Computed values

crystal & symmetry & system & measured & theory & result \\
\hline
RePoS & F$\bar{4}$3m & - & - & r2SCAN & volume per atom 23.1 A^3/atom \\
Li$_4$MoO$_5$ & P$\bar{1}$ & - & - & HSE06 & calculated lowest direct bandgap 4.40 eV; density 3.84 g/cm^3; decomposition energy ΔE$_d$ (compound minus competing phases) 27 meV atom⁻¹ \\
Nd$_4$Cu$_3$As$_8$ & P$\bar{4}$2m & - & - & r2SCAN & volume per atom 21.0 A^3/atom \\
tetragonal lead(II) tungstate & - & - & - & r2SCAN & net magnetization 0.00 μB per atom \\
RbCd$_4$As$_3$ & P4/mmm & - & - & HSE06 & calculated E$_g$ 0.64 eV \\
AgHfF5 & I-4 & - & - & PBEsol & volume per atom 19.4 A^3/atom \\
GaAlAs$_2$ & R3m & - & - & r2SCAN+rVV10 & lowest Γ-point optical vibrational wavenumber 56 cm⁻¹; highest Γ-point phonon frequency including LO–TO splitting 394 cm⁻¹ \\
Li2Ge & P-3m1 & - & - & PBEsol & formation enthalpy -0.35 eV/atom \\
CaLaOs$_4$B$_4$ & P4/mmm & - & - & r2SCAN+rVV10 & density 10.23 g/cm^3; decomposition energy ΔE$_d$ (compound minus competing phases) 77 meV atom⁻¹; E$_{coh}$ 6.94 eV/atom; density of states at the Fermi level 0.55 per eV per atom \\
perovskite strontium hafnium sulfide & Pnma & - & - & r2SCAN & volume per atom 22.8 A^3/atom \\
K$_2$NaBP$_2$ & P4/mbm & - & - & DD-r2SCANH & calculated E$_g$ 2.21 eV \\
Pd$_3$UO$_6$ & P$\bar{3}$m1 & temperature: 300 & - & Boltzmann equation in PET-OMat, on a structure that the potential relaxed and DFT didn't & coherence (tunnelling) conductivity normalised to total κ$_L$ at 300 K (BTE, MLIP force constants) 2 %; 4ph share of the total scattering rate of heat-carrying phonons at 300 K (phonon BTE with an ML potential) 4 %; cutoff MFP giving half of the total lattice thermal conductivity at 300 K by the BTE with a machine-learned force field 55.4 nm \\
K$_2$NiC$_2$ & P$\bar{3}$m1 & - & - & r2SCAN+rVV10 & volume per atom 21.8 A^3/atom \\
Sb$_4$TeSe$_2$ & R3m & - & - & r2SCAN+D4 & volume per atom 29.8 A^3/atom \\
MgNb2MoH4 & P4/mmm & - & - & r2SCAN & density 6.22 g/cm^3; decomposition energy ΔE$_d$ (compound minus competing phases) 74 meV atom⁻¹; E$_{coh}$ 3.88 eV/atom; density of states at the Fermi level 0.22 per eV per atom \\
MgHgCr$_2$O$_8$ & C2/m & - & - & r2SCAN+rVV10 & density 4.79 g/cm^3; decomposition energy ΔE$_d$ (compound minus competing phases) -1 meV atom⁻¹; E$_{coh}$ 4.57 eV/atom \\
K2BaGa9 & I-4m2 & - & - & PBEsol & density 4.96 g/cm^3; density of states at the Fermi level 0.42 per eV per atom \\
zinc bisulfate (Zn(HSO$_4$)$_2$) & P2$_1$/c & - & - & r2SCAN & formation enthalpy -1.38 eV/atom \\
α-tin(II) selenide & Pnma & - & hole mass 0.35 m_e (photoemission) & r2SCAN & highest hole effective mass in any crystal direction 0.71 mₑ; splitting between the top two valence bands at the VBM 0.41 eV; minimum energy separation to the next conduction band for states near the CBM 0.58 eV; smallest energy separation to the next band among states near the valence band maximum 0.06 eV; r2SCAN-calculated average conduction-band effective mass parallel to the layers 0.17 mₑ \\
lithium chloride (LiCl) & P6$_3$mc & - & LiCl (Fm-3m): density 2.1 g/cm³ (298 K), cohesive energy 165.2 kcal/mol & r2SCAN & density 1.72 g/cm^3; E$_{coh}$ 3.51 eV/atom \\
MgTiO$_2$ & R3m & temperature: 300 & - & r2SCAN & increase in κ$_L$ from natural abundance to isotopically pure at 300 K in r2SCAN 19.1 % \\
KMgHF$_2$ & P$\bar{3}$m1 & - & - & r2SCAN+rVV10 & net magnetization 0.00 μB per atom \\
LiCaVO$_4$ & Cmcm & temperature: 300 & - & r2SCAN & phonon thermal conductivity along the c axis at 300 K from r2SCAN Boltzmann transport calculations 5.71 W/mK \\
CuCNO & Cmcm & - & - & r2SCAN+rVV10 & minimum optical vibrational frequency -87 cm⁻¹; highest Γ-point phonon frequency including LO–TO splitting 2175 cm⁻¹ \\